Simulation summary

Within AM05, CuAu-type PtNi is found to have a density of states within about 0.4 eV of the Fermi level of 1.438 states/eV per atom, a spin polarisation near the Fermi level of -41.36 % and a largest spin moment on one atom of 0.764 μB. Measurements on Ni0.5Pt0.5 (alloy, Fm-3m) find an ordered moment of 0.28 μB (for Ni, magnetic diffuse neutron scattering).
Within PBEsol, WNiBa2O6 in Fm-3m, no. 225 is found to have a net magnetic moment of 0.2 μB per atom.
Within SCAN, Ti4La2NaKO12 in Imm2, no. 44 (remark: doubtful: it includes the strain energy of another functional's geometry) is found to have a formation energy of -3.4 eV per atom.
The neutral Al_As defect (site 1 of 2) in Al4InP3As2 in Cm, no. 8 (30 atoms per supercell) was studied in revPBE (remark: doubtful: the moment doesn't fit the electron count, so bands are partly filled on this k-mesh), where its net spin moment of the cell equals 0.667 μB and its largest spin moment on one atom equals 0.070 μB.
Within PBEsol, the ordered Sc0.6In0.4N (100) surface in C2/m, no. 12 (13.8 Å thick film) is found to have a work function of 5.1 eV.
Within revPBE+D3(BJ), GaAuS2 in R3m, no. 160 is found to have a calculated band gap of 0.0 eV.
Within revPBE, the TiSi2-type TiGe2 (100) surface (3.7 Å thick film) is found to have a work function of 3.9 eV.
ordered Sn0.5625Si0.4375 in Cmm2, no. 35 was studied in r2SCAN (remark: doubtful: it includes the strain energy of another functional's geometry), where its formation energy equals 0.2 eV per atom.
Within PBE, ordered Ga0.2Al0.8N in C2/m, no. 12 is found to have a shear modulus (Hill average) of 193.3 GPa and a Young's modulus (Hill average) of 458.6 GPa.
Within PET-OMat-S (machine-learned potential), β-Sn3N4 is found to have a volume of 17 Å³ per atom.
A (101)-cut slab of Zn2BaAs2 (ca. 12 Å thick, in the ordered crystal's own setting, outermost As sites occupied by Bi) was studied in PBEsol, where its calculated band gap equals 0.0 eV.
the Al3Ga2As4Sb (11-20) surface in R3m, no. 160 (4.1 Å thick film) was studied in PBE, where its surface energy equals 0.5 J/m².